Simulation summary

DFT-PBE run on PbMoO₃ in Pm3̄m, at 20 GPa finished: volume = 11.9 Å³ per atom
DFT-PBE run on copper(I) gallium oxide (CuGaO₂) in P3m1, at 4 GPa finished: lattice constant a = 3.187 Å, lattice constant c = 5.470 Å, density = 5.706 g/cm³, mean distance to the nearest neighbour = 1.907 Å [expt.: CuGaO2 (R-3m) at ambient pressure: density 6.034 g/cm³ (X-ray)]
DFT (LDA) run on manganous oxide (MnO) in P4₂/mmc (remark: not the ground state) finished: density of states within about 0.2 eV of the Fermi level = 0.850 states/eV per atom, mean Fermi velocity = 1.915 10⁵ m/s, spin polarisation near the Fermi level = -59.90 %, largest spin moment on one atom = 2.726 μB [expt.: MnO (Fm-3m): ordered moment 4.61 μB (for Mn, at 2 K, by neutron diffraction, on a powder)]
DFT-r2SCAN run on Pd₂Ni₂GeSi₃ in Pm, -2.4% biaxial strain parallel to (010) finished: computed band gap = 0.00 eV
DFT (LDA) run on TiMoIr₃Co₃ in P4̄m2 (remark: doubtful: it includes the strain energy of another functional's geometry) finished: formation energy = -0.39 eV per atom
HSE06@PBE run on Sn₂OH₂ in C2/m, +1.5% biaxial strain parallel to (010) finished: computed band gap = 0.79 eV
DFT (LDA) run on L10 NiFe in P4/mmm, at 15 GPa finished: lowest optical phonon at the zone centre (negative if imaginary) = 233.6 cm⁻¹
DFT-PBEsol run on CoAgCuAl in I-4m2 finished: volume = 13.0 Å³ per atom
DFT-PBEsol run on Nb₂S₅ in C2/m finished: lattice constant a = 14.36 Å, lattice constant b = 4.790 Å, lattice constant c = 4.970 Å, density = 3.364 g/cm³, mean distance to the nearest neighbour = 2.280 Å, β of the conventional cell = 90.96 °
LDA (VWN) run on MoNi₂Sn in Fm3̄m, +1% biaxial strain parallel to (001) finished: density of states within about 0.2 eV of the Fermi level = 1.299 states/eV per atom, mean Fermi velocity = 2.236 10⁵ m/s, spin polarisation near the Fermi level = 19.17 %, largest spin moment on one atom = 0.390 μB
PET-OMat-S (machine-learned potential) run on cubic perovskite potassium trifluoronickelate finished: volume = 13.5 Å³ per atom
PBE+D3 run on zinc monoselenide (ZnSe) in P6₂22 (remark: without LO-TO splitting) finished: highest zone-center phonon frequency = 248 cm⁻¹ [expt.: ZnSe (zinc blende, F-43m): highest zone-centre phonon 205 cm⁻¹ (powder, 300 K, Raman scattering)]
DFT-PBEsol run on LuScSi₂O₇ in C2, strained +1.8% in shear between [010] and [001] finished: computed smallest direct gap = 4.812 eV
BLYP run on Ca2LaNbO6 in P4/mmm finished: formation energy = -2.77 eV per atom
DFT (LDA) run on Sr2HfTiO6 in Amm2, +1.5% biaxial strain in the (001) plane (remark: doubtful: the differences between the cells may be largely numerical noise or rounding) finished: mean electron effective mass = 2.47 electron masses
rev-vdW-DF2 run on PdNi₃Ge₂Si₂ in Pm (remark: doubtful: it includes the strain energy of another functional's geometry) finished: formation energy = -0.40 eV per atom